How well do first-principles methods describe C4H6CdN8S2 (P21/c)?

Volume: calculated: r²SCAN+rVV10 11.01 Å³/atom | expt.: 11.40 Å³/atom (295 K, diffraction)